Calculated properties

compound & space group & system & method & remark & result & lab value \\
\hline
wurtzite CdO & #186 & +2% [1-100] uniaxial strain & r²SCAN & without LO-TO splitting & highest phonon wavenumber at q = 0 (without LO–TO splitting) 423 1/cm & unstrained CdO (rocksalt, Fm-3m): highest zone-centre phonon 262 cm⁻¹ (infrared measurements) \\
CoPt$_3$ & #12 & (001) biaxial strain, ε = +1.2% & PET-OMat-S (machine-learned potential) & - & frequency of the lowest Γ-point optical mode (negative values denote imaginary frequencies) 79.62 1/cm & - \\
Mg2Cu2Al & Immm & - & PBEsol & without LO-TO splitting & highest phonon wavenumber at q = 0 (without LO–TO splitting) 354 1/cm & - \\
Ba$_2$Sr$_2$Pd & #123 & - & PET-OMat-S (machine-learned potential) & - & modulus of rigidity (Hill average) 8.79 GPa; E$_{Hill}$ 22.53 GPa; c$_{11}$ 30.69 GPa; c$_{12}$ 10.14 GPa; c$_{13}$ 9.77 GPa; c$_{33}$ 34.05 GPa & - \\
ordered In$_{0.5}$Ga$_{0.5}$N & #115 & 15 GPa & B3PW91 & - & calculated smallest direct gap 2.084 eV & In0.5Ga0.5N (alloy, wurtzite, P63mc): band gap 1.75 eV (film, 295 K, optical absorption) \\
rock-salt ZrC & Fm-3m & - & MS-B86bl & - & electronic density of states near the Fermi level (within about 0.2 eV) 0.144 states/eV per atom & - \\
FrAlO$_2$ & #227 & - & r²SCAN & without LO-TO splitting & highest phonon wavenumber at q = 0 (without LO–TO splitting) 868 1/cm & - \\
Na3InCl6 & R-3 & - & r²SCAN+D3(BJ)-ATM & - & mean atomic volume 24.8 Å^3/atom & - \\
Ba$_2$GaSbO$_6$ & #225 & - & LDA & - & frequency of the lowest Γ-point optical mode (negative values denote imaginary frequencies) 88.74 1/cm & - \\
Zr$_2$NiSn & #11 & - & r²SCAN & - & mean atomic volume 20.0 Å^3/atom & - \\
B$_7$NP$_6$ & #119 & -2.4% [001] uniaxial strain & HSE06 & - & calculated smallest direct gap 1.190 eV; energy relative to the unstrained structure 7.089 meV atom⁻¹; uniaxial stress (tension positive) -8.671 GPa & - \\
Ba2CaSe3 & P-3m1 & - & r²SCAN & without LO-TO splitting & highest phonon wavenumber at q = 0 (without LO–TO splitting) 215 1/cm & - \\
Sn8SSe6Te & Cmmm & - & PBEsol & - & modulus of rigidity (Hill average) 29.75 GPa; E$_{Hill}$ 75.58 GPa; Poisson's ratio from the Hill-averaged bulk and shear moduli 0.270; speed of sound (longitudinal, polycrystalline) 3.905 km/s; v$_t$ (polycrystal) 2.191 km/s; Debye temperature from elastic constants 243.4 K & - \\
NaMgAu2In2 & P-3m1 & - & PBEsol & - & frequency of the lowest Γ-point optical mode (negative values denote imaginary frequencies) 41.12 1/cm & - \\
Ag$_3$Bi & #59 & - & r²SCAN-L & - & formation enthalpy 0.07 eV/atom & - \\
IrPt3 & Pmmm & - & r²SCAN+SOC & - & formation enthalpy 0.07 eV/atom & - \\
rock-salt MgSe & - & -1.5% [111] uniaxial strain & PET-OMAD-S (machine-learned potential) & - & energy relative to the unstrained structure 1.434 meV atom⁻¹; uniaxial stress (tension positive) -1.501 GPa & - \\
ordered Sn$_{0.5}$Si$_{0.5}$O$_2$ & #65 & shear strain of +3% between the [001] and [010] directions & rigid-ion Morse (force field) & - & energy relative to the unstrained structure 1.077 meV atom⁻¹; shearing stress (τ) 1.244 GPa & - \\
Sn$_2$Pb$_2$S$_2$TeSe & #6 & +2.4% [100] uniaxial strain & HSE06 & - & calculated smallest direct gap 1.353 eV & - \\
ordered Ge$_{0.3}$Si$_{0.7}$ & #44 & +1% [010] uniaxial strain, lateral dimensions fixed & r²SCAN & without LO-TO splitting & highest phonon wavenumber at q = 0 (without LO–TO splitting) 499 1/cm & Ge0.3Si0.7 (alloy, Fd-3m): highest zone-centre phonon 499 cm⁻¹ (film, Raman) \\
In$_3$GaP$_3$As & #8 & (001) plane strained biaxially by +2.4%, remaining dimensions unchanged & GW (G0W0@r²SCAN) & - & calculated smallest direct gap 0.793 eV & - \\
CaLiAuAl & Cmc21 & on the lattice of CaMgAuAl & HSE06 & - & calculated electronic band gap 0.00 eV & - \\
chalcopyrite MgSiAs$_2$ & - & 1 GPa & PBEsol & - & frequency of the lowest Γ-point optical mode (negative values denote imaginary frequencies) 68.29 1/cm & - \\
ZnTe & #156 & - & r²SCAN & - & frequency of the lowest Γ-point optical mode (negative values denote imaginary frequencies) 21.20 1/cm; average high-frequency dielectric constant 7.753; isotropically averaged refractive index n(λ → ∞) 2.784 & ZnTe (cubic, point group -43m, F-43m): refractive index 2.93 (single crystal, at 690 nm); ZnTe (sphalerite, F-43m): electronic permittivity 7.28 \\
HfZr$_2$NbN$_4$ & #25 & - & r²SCAN & - & bulk resistivity at room temperature 33.7 μΩ-cm & - \\
Hg2ZnSSe2 & Cm & - & PET-OMat-S+D3(BJ) (machine-learned potential) & - & mean atomic volume 25.8 Å^3/atom & - \\
Ta$_2$WO$_8$ & #8 & (001) biaxial strain, ε = +2.25% & HISS & without LO-TO splitting & highest phonon wavenumber at q = 0 (without LO–TO splitting) 951 1/cm & - \\
MnAl$_2$Pd$_9$ & #164 & - & r²SCAN & - & formation enthalpy -0.53 eV/atom & - \\
ordered Ge$_{0.5}$Sn$_{0.5}$ & #187 & - & PET-OMat-S (machine-learned potential) & - & mean atomic volume 30.0 Å^3/atom & - \\
CuHg$_2$GaS$_4$ & #82 & - & PET-OMat-S (machine-learned potential) & - & modulus of rigidity (Hill average) 24.12 GPa; E$_{Hill}$ 63.85 GPa; c$_{11}$ 80.44 GPa; c$_{12}$ 51.46 GPa; c$_{13}$ 50.56 GPa; c$_{33}$ 77.08 GPa & - \\
Y$_2$PtCd & #225 & - & PET-OMAD-S (machine-learned potential) & - & bulk modulus K 90 GPa & - \\
CsCdSb & #129 & - & PBEsol & without LO-TO splitting & highest phonon wavenumber at q = 0 (without LO–TO splitting) 138 1/cm & - \\